Ge$_6$Se$_5$Te (C2/m), P = 2 GPa by DFT-PBEsol => atomic volume 21.5 A^3/atom
NbV$_2$C$_2$ (niobium vanadium carbide) (R$\bar{3}$m) by BEEF-vdW => atomic volume 11.2 A^3/atom
Cd$_6$Se$_5$Te (C2/m), P = 2 GPa by SevenNet-0 (machine-learned potential) => atomic volume 23.9 A^3/atom
RbKOsO$_2$F$_4$ (Cm) by DFT-PBEsol => atomic volume 15.7 A^3/atom
TiIrSi (titanium iridium silicide) (Pnma), P = 5 GPa by PET-OMAD-S (machine-learned potential) => atomic volume 13.9 A^3/atom
B19 VPt, +3.6% axial strain in the [100] direction by TM => atomic volume 14.2 A^3/atom [expt.: unstrained VPt (P4/mmm): volume = 14.08 Å³/atom (diffraction)]
K$_2$PdHg$_2$Cl$_8$ (potassium palladium mercury chloride) (C2/m), biaxial ε$_∥$ = +3%, (100) plane by DFT-PBEsol => atomic volume 27.6 A^3/atom
BaAg$_2$CuF$_8$ (barium silver copper fluoride) (I$\bar{4}$), P = 15 GPa by DFT-PBEsol => atomic volume 11.8 A^3/atom
ZnGa$_2$SSe$_3$ (P1) by PET-OMat-S+D3(BJ) (machine-learned potential) => atomic volume 23.0 A^3/atom
Hf$_4$TeS (P$\bar{6}$m2), 0% unlike-species pairs, P$\bar{6}$m2 ordering by DFT (r2SCAN) => atomic volume 21.4 A^3/atom
Ta-W compound Ta$_5$W$_3$ (P4/mmm) by PET-OMAD-S (machine-learned potential) => atomic volume 16.8 A^3/atom
C5H8F4N2O (C2/c), -0.75% biaxial strain in the (001) plane by r²SCAN+rVV10 => atomic volume 8.4 A^3/atom [expt.: unstrained C5H8F4N2O (C2/c): volume = 9.04 Å³/atom (93 K, diffraction)]
Ca$_2$Au$_2$AsSb (P3m1) by MACE-MPA-0 (machine-learned potential) => atomic volume 24.2 A^3/atom
Mo-Rh-Co-Cu compound MoRhCoCu (F$\bar{4}$3m) by r²SCAN-L (remark: not the ground state) => atomic volume 13.2 A^3/atom
CaPb$_2$Hf$_3$O$_9$ (calcium lead hafnium oxide) (Cmmm), P = 4.5 GPa by hybrid DFT (HSE06) => atomic volume 13.4 A^3/atom
BeSiN$_2$ (P3m1) by PET-MAD-S 1.6 (machine-learned potential) => atomic volume 8.4 A^3/atom [expt.: BeSiN2 (Pna21): volume = 8.36 Å³/atom (diffraction)]